Simulation summary

Within an optimally tuned hybrid (PBE-based), ZnIn3AsSe4 (space group P1) is found to have a tuned short-range exact-exchange mixing parameter of 30.4 % and a spread of the Wannier function used for tuning of 2.65 Å².
Within derived from displacements and Berry phases for the dielectric response (r2SCAN+U), Na6Cu3Ti2SnO12 (space group C2/m) is found to have a lowest polar phonon frequency of 146 cm⁻¹.
Within DFT-HSE06, Al9O3N7 (space group R3m) is found to have a calculated band gap of 2.81 eV.
Within DFT-r2SCAN, Hf2Co3Ni (space group R-3m) is found to have a shear modulus μ of 77 GPa and an elastic modulus of 201 GPa.
Ir3Si4 (space group Pnma) was studied in DFT-r2SCAN, where its net spin moment equals 0.00 μB/atom.
CdAlSiAs3 (space group Cc) was studied in DFT-r2SCAN, where its net spin moment equals 0.00 μB/atom.
pyrite-type magnesium ditelluride was studied in HSEsol, where its V/N equals 28.5 Å³ per atom. Experimentally, it has a volume of 28.89 Å³/atom (diffraction).
Within DFT-r2SCAN, LiCaAlSb2 (space group P3m1) (temperature: 300, grain: 50) is found to have a lattice thermal conductivity along the most conductive direction at 300 K (BTE, r2SCAN) of 6.12 W/mK, a mean κ_lat at 300 K with no phonon–isotope scattering (r2SCAN phonon BTE) of 5.51 W/mK, a four-phonon scattering rate of heat-carrying phonons normalized to their total rate at 300 K (Boltzmann equation, r2SCAN functional) of 8.4 %, a MFP below which phonons contribute 50% of κ_lat at 300 K (r²SCAN, BTE) of 43.0 nm, a r2SCAN-BTE κl ∥ a at 300 K of 6.12 W/mK and a lattice thermal cond. κ_latt ∥ b (T = 300 K, r2SCAN, Boltzmann eq.) of 6.12 W/mK.
LiSiON (space group Pca21) was studied in DFT-r2SCAN, where its V/N equals 9.8 Å³ per atom.
Te7S2 (space group C2) was studied in r2SCAN+rVV10, where its density ρ equals 5.57 g/cc, its E_compound − E_competing phases equals 21 meV per atom and its cohesive energy Ec equals 2.61 eV per atom.
ZnGe2O5 (space group Pmma) was studied in DFT-HSE06, where its calculated lowest direct bandgap equals 3.47 eV, its density ρ equals 4.62 g/cc and its E_compound − E_competing phases equals 58 meV per atom.
Within DFT-r2SCAN, CdAl2S4 (space group Imma) is found to have a formation energy of -1.12 eV per atom.
Li2In3Si2Sb (space group Imm2) was studied in r2SCAN with the gap of HSE06, with independent particles, where its imaginary refractive index k of the film at 365 nm equals 2.84 and its refractive index n of the film at 365 nm equals 4.13.
Within r2SCAN+rVV10, OsGaAs (space group C2/m) is found to have a shear modulus μ of 102 GPa and an elastic modulus of 256 GPa.
Within DFT-r2SCAN, AgZn7Al4 (space group P-3m1) is found to have a net spin moment of 0.00 μB/atom.
Within DD-RSH-CAM with spin-orbit coupling, cubic zinc sulfide is found to have a calculated DD-RSH-CAM minimum direct gap minus fundamental gap of 0.00 eV.
γ-GeTe (space group Pnma) was studied in r2SCAN+rVV10, where its shear modulus μ equals 33 GPa and its elastic modulus equals 70 GPa. In the lab, GeTe (R3m) shows a shear modulus of 20 GPa (resonant ultrasound spectroscopy at room temperature). In the lab, GeTe (rhombohedral, R3m) shows a Young's modulus of 58.5 GPa (ceramic, 300 K, derived from ultrasonic sound velocities).
Within DFT-HSE06, CsFeF6 (space group R-3) is found to have a calculated band gap of 4.26 eV.
Within r2SCAN+rVV10, the (110) surface of Cs2MgSnTe4 (space group I-42m) is found to have a surface energy per unit area of 0.26 J/m2.
Be2GeN2 (space group Cmc21) (temperature: 300) was studied in DFT-HSE06, where its HSE06 lattice thermal conductivity κ_lat in the c direction at 300 K from the phonon Boltzmann equation equals 84.43 W/mK and its relative increase in HSE06 κph at T = 300 K with all elements monoisotopic equals 10.1 %.
Within DFT-r2SCAN, MgScZr2N4 (space group I-4m2) is found to have a minimum ħω_p over polarizations of 4.08 eV, a median-to-maximum ratio of the plasma frequencies along the three principal axes of 1, a solar absorptance of a flat surface of 53 %, a visible light transmittance of a film 10 nm thick of 89 %, a localized surface plasmon resonance quality factor −ε1/ε2 at 633 nm of 0.00 and a reflectance at 633 nm of 5 %.
Within DFT-HSE06, Tl2GaAlTe4 (space group I-42m) is found to have a calculated lowest direct bandgap of 0.96 eV.
zinc-blende magnesium selenide (temperature: 300) was studied in DFT-r2SCAN, where its κL,c(300 K) from DFT (r2SCAN) + phonon BTE equals 26.93 W/mK.
Within DFT-HSE06, YSiHBrF3 (space group Pm) is found to have a calculated band gap of 3.72 eV.
Within r2SCAN+rVV10, the Zn5(NO3)2(OH)8·2H2O (110) surface (space group C2/m) is found to have a surface energy per unit area of 0.46 J/m2.
Within DFT-r2SCAN, the (20-1) surface of TaBeB (space group C2/m) is found to have a surface energy per unit area of 3.45 J/m2.
Na3HTe (space group Pnma) was studied in perturbation theory (r2SCAN), where its optical dielectric constant (AMSET input) equals 4.0.
MgZnIn4Ge2N8 (space group Pm) was studied in r2SCANh, where its net spin moment equals 0.00 μB/atom.
HfTaCP (space group R3m) was studied in DFT-r2SCAN, where its E_compound − E_competing phases equals -10 meV per atom.
TlBaCuO2 (space group Pnma) was studied in r2SCAN+U, where its incompressibility equals 29 GPa.
Within an independent-particle absorption spectrum (r2SCAN, shifted to HSE06's gap), InBS2 (space group I4/mcm) is found to have a calculated optical absorption edge minus bandgap of 1.40 eV, a birefringence at a wavelength of 589 nm of 0.820 and an index of refraction n for 589 nm light of 3.21.
Ni2CrVO6 (space group R3) was studied in r2SCAN+U, where its incompressibility equals 191 GPa.